Calculated properties

When ordered Mg0.4Hg0.2Zn0.4Se (C2) is calculated with r²SCAN+rVV10, the volumetric mass density is 5.14 g/cc, the ΔE vs. competing phases is 26 meV per atom and the crystal binding energy relative to isolated atoms is 3.07 eV/atom.
When barium protactinium phosphide (Ba2PaP3) (C2/m) (face: (0 0 1)) is calculated with r²SCAN, the relative area of the {001} form in the equilibrium morphology is 0.0 %.
We ran r²SCAN on the (100) surface of ZrMnAl (Amm2) (remark: on the MnAl2 side of (100), C next to Al and Mn, H to Mn and Zr) and found that its energy of dissociatively adsorbed CH4 with adjacent fragments, using the r²SCAN functional is 0.17 eV.
When manganese chromite (Fd-3m) is calculated with r²SCAN+rVV10, the shear modulus G is 64 GPa and the elastic modulus is 172 GPa.
We ran r²SCAN on the (110) surface of MnN (F-43m) and found that its work function φ is 4.51 eV.
We ran HSE06 on Pb15CuS48 (Cm) and found that its computed band-gap energy is 1.03 eV.
We ran LDA on the (013) surface of Y-Ir-Al compound Y2Ir2Al (Immm) and found that its work function φ is 3.78 eV.
We ran r²SCAN on barium strontium oxide (Ba5SrO6) (C2/m) and found that its heat of formation is -2.78 eV/atom.
When niobium selenide (Nb5Se2) (I4/mmm) is calculated with r²SCAN+rVV10, the net magnetic moment μ is 0.00 μB/atom.
When cobalt rhodium zinc boride (CoRh18Zn10B8) (P4/mbm) is calculated with r²SCAN, the heat of formation is -0.44 eV/atom.
We ran r²SCAN on the (010) surface of Mn6Co5Ga (Cmmm) and found that its specific surface energy is 2.02 J/m^2.
We ran r²SCAN+rVV10 on the Ta-Ru-Ga compound TaRu4Ga3 (I4/mmm) and found that its net magnetic moment μ is 0.00 μB/atom.
When the Sr-Ag-Al compound Sr2Ag2Al (Fdd2) is calculated with PBEsol, the computed band-gap energy is 0.00 eV.
We ran HSE06 on LiScSiO4 (Pnma) and found that its average volume per atom is 10.7 Å3/atom. Experimentally, it has a volume of 10.70 Å³/atom (diffraction).
When the (010) surface of lead selenide (Pb2Se5) (P1) is calculated with r²SCAN+rVV10 (remark: may be polar), the specific surface energy is 0.39 J/m^2.
When rubidium manganate (Pnma) is calculated with r²SCAN (remark: the magnetic order is undecided), the largest site-resolved magnetic moment is 0.74 μB, the saturation magnetic polarisation Js is 0.09 T and the E(lowest non-FM order) − E(FM) is 1 meV per magnetic atom.
We ran r²SCAN on the (110) surface of hafnium phosphide (Hf3P) (P4_2/n) and found that its work function φ is 3.25 eV.
When tantalum nickel arsenide (TaNiAs) (Pnma) is calculated with PBEsol, the bulk modulus is 217 GPa.
When Zn2GeTe4 (I-42m) is calculated with r²SCAN+rVV10, the average volume per atom is 30.2 Å3/atom.
When lithium titanium vanadium oxide (LiTiVO4) (P4_3) is calculated with r²SCAN+U, the bulk modulus is 130 GPa.
We ran the study of adsorption in HSE06+D4 (starting from r²SCAN+rVV10's structures) on the (0001) surface of ZnZrCl6 (P-31c) and found that its E_ads of CO (HSE06+D4) is -0.08 eV.
We ran RPBE on the (0001) surface of hexagonal MnNiGe and found that its RPBE-calculated hydrogen adsorption energy ΔE_H* is 0.09 eV, its RPBE-calculated nitrogen adsorption energy ΔE_N* is 0.06 eV and its hydrogen adsorption energy minus nitrogen adsorption energy calculated with the RPBE functional is 0.03 eV.
We ran r²SCAN (on a learned potential's structures, which DFT didn't relax again where its forces were small, with any size correction from that potential's own relaxations) on tristrontium magnesium disilicate (C2/c) (ion: Cu, by: interstitial, directions: 1) (remark: here with no correction for the supercell's size) and found that its lowest energy barrier for long-range migration of interstitial Cu is 0.873 eV.
We ran r²SCAN+rVV10 on Pd4Al (P213) and found that its average volume per atom is 14.5 Å3/atom.